Compound & Space group & System & observed & Method & Remark & Result \\
\hline
triclinic BiSbSeTe$_{2}$ & P$\bar{1}$ & neutral antisite Se on the Bi sublattice (Se$_\text{Bi}$), calculated in a cell of 30 atoms & - & optB88-vdW & - & calculated gap between filled and empty levels 0.000 eV \\
monoclinic CdZnTe$_{2}$ & Cm & (010)-oriented surface, t$_{film}$ = 11.1 Å & - & DFT (PBE) & - & electron affinity 3.7 eV \\
monoclinic PdNiSi$_{2}$ & P2$_{1}$/m & substitutional Ga on the Si site (Ga$_\text{Si}$) (8-fold site), Ga doping level: 25% & - & r2SCAN meta-GGA & - & density of states within about 0.4 eV of the Fermi level 0.248 states/eV per atom \\
rocksalt AgCl & - & substitutional Li on the Ag site (Li$_\text{Ag}$), 1 out of 16 & undoped AgCl (rock-salt, Fm-3m): band gap = 3.2 eV (300 K, indirect) & HSE06@PBE & - & calculated widest gap near the Fermi level 2.396 eV; calculated gap between filled and empty levels 2.396 eV \\
4H-Ge & P63/mmc & - & - & HSE06 hybrid DFT & - & calculated band gap 0.6 eV \\
NbB$_{2}$ & - & (11$\bar{2}$0)-oriented film, t ≈ 9 Å, outermost Nb atoms replaced with Ta & - & DFT (PBE) & - & density of states within about 0.2 eV of the Fermi level 0.283 states/eV per atom \\
monoclinic W$_{2}$Mo$_{2}$S$_{3}$Se$_{5}$ & Pm & - & - & PBE+D3(BJ) & - & lattice constant a 5.588 Å; lattice constant b 3.231 Å; lattice constant c 12.57 Å \\
monoclinic AgPS$_{3}$ & C2/m & (010)-oriented surface, t$_{film}$ = 6.7 Å & - & PET-MAD-S 1.6 (machine-learned potential) & - & surface energy 0.2 J/m² \\
WMoS2Se2 & P3m1 & neutral W-on-Mo antisite, 24-atom cell, from the pure elements & - & DFT-LDA & doubtful: it includes the strain energy of another functional's geometry & formation energy 0.3 eV \\
1T-PtTe$_{2}$ & - & (11$\bar{2}$0)-oriented surface, t$_{film}$ = 4.1 Å & PtTe2 (1T, P-3m1): work function = 4.65 eV (single crystal, (001) face, ultraviolet photoelectron spectroscopy) & DFT-LDA & - & work function 4.4 eV \\
Sc3In2N5 & C2/m & - & - & r2SCAN meta-GGA & doubtful: it includes the strain energy of another functional's geometry & formation energy -1.3 eV per atom \\
rhombohedral CrCl3 & R-3 & sheet, 2 layers & - & r2SCAN+rVV10 & - & cleavage energy 0.2 J/m² \\
MoCo2B4 & Immm & (001) surface, 12.4 Å film & - & r2SCAN meta-GGA & doubtful: it includes the strain energy of another functional's geometry & surface energy 2.5 J/m² \\
rhombohedral Mo$_{2}$CB & R$\bar{3}$m & neutral vacancy on the B sublattice (V$_\text{B}$), calculated in a cell of 28 atoms & - & DFT-LDA & - & density of states within about 0.4 eV of the Fermi level 0.502 states/eV per atom \\
monoclinic Li$_{3}$LaCSe & Cm & - & - & DFT (PBE) & - & calculated widest gap near the Fermi level 1.671 eV; calculated gap between filled and empty levels 1.671 eV \\
cubic Be$_{5}$Au & F$\bar{4}$3m & substitutional Si on the Be site (Si$_\text{Be}$) (6-fold site), Si doping level: 20% & - & DFT (PBE) & - & density of states within about 0.4 eV of the Fermi level 0.271 states/eV per atom \\
Zn2NCl & R3m & - & - & PBE+D3(BJ) & - & volume 17 Å³ per atom \\
cubic Ba$_{2}$YNbO$_{6}$ & Fm$\bar{3}$m & (110)-oriented surface, t$_{film}$ = 11.9 Å & - & PW91 & - & ionization potential 4.9 eV \\
hexagonal La$_{2}$ScFeO$_{6}$ & P$\bar{6}$m2 & (11$\bar{2}$0)-oriented surface, t$_{film}$ = 3.8 Å & - & DFT (PBE) & not the ground state & surface energy 0.6 J/m² \\
tetragonal CoCu & P4/mmm & - & - & DFT (PBE) & - & volume 11 Å³ per atom \\
orthorhombic Ga$_{2}$SeS & Pmn2$_{1}$ & - & - & DFT-LDA & - & calculated smallest direct gap 1.626 eV \\
monoclinic Pd$_{2}$Ni$_{3}$ & C2/m & (001)-oriented surface, t$_{film}$ = 16.4 Å & - & DFT (PBE) & - & surface energy 1.8 J/m² \\
rhombohedral MgInAlO$_{4}$ & R3m & (11$\bar{2}$0)-oriented surface, t$_{film}$ = 6.6 Å & - & DFT (PBEsol) & - & electron affinity 4.0 eV \\
CrAu4 & I4/m & - & - & r2SCAN meta-GGA & - & net magnetic moment 0.8 μB per atom \\
β-Ga2O3 & C2/m & (100) surface, 17.9 Å film & electron affinity = 4 eV (single crystal, (100) face, photoemission spectroscopy) & PBE0@PBE & - & electron affinity 4.0 eV \\
B2 ScRu & Pm$\bar{3}$m & (110)-oriented surface, t$_{film}$ = 4.5 Å & - & DFT (PBE) & - & density of states within about 0.2 eV of the Fermi level 1.772 states/eV per atom \\
PbSnS$_{3}$ & - & nanosheet & - & DFT (PBE) & doubtful & ionization potential 6.5 eV \\
In₄TeSeS₂ & No. 156 & at a (0001) biaxial strain of -1.5%, indices referred to the ordered structure's axes & - & PBE+D3 & - & calculated gap between filled and empty levels 0.100 eV \\
hexagonal LaH$_{2}$F & P6/mmm & substitutional O on the H site (O$_\text{H}$), O doping level: 12.5% & - & PBE+D3 & doubtful & net spin moment of the cell 0.110 μB; largest spin moment on one atom 0.038 μB \\
orthorhombic Y$_{2}$ScIn$_{2}$N$_{5}$ & Immm & - & - & MACE-MPA-0 (machine-learned potential) & - & bulk modulus 158 GPa \\
SnSe2 & I41/amd & Bi substituting for Sn, 1 in 8 & - & DFT (PBE) & - & substitution energy 0.7 eV \\
GaVC₂ & P3m1, #156 & - & - & DFT (PBE) & - & calculated band gap 0.0 eV \\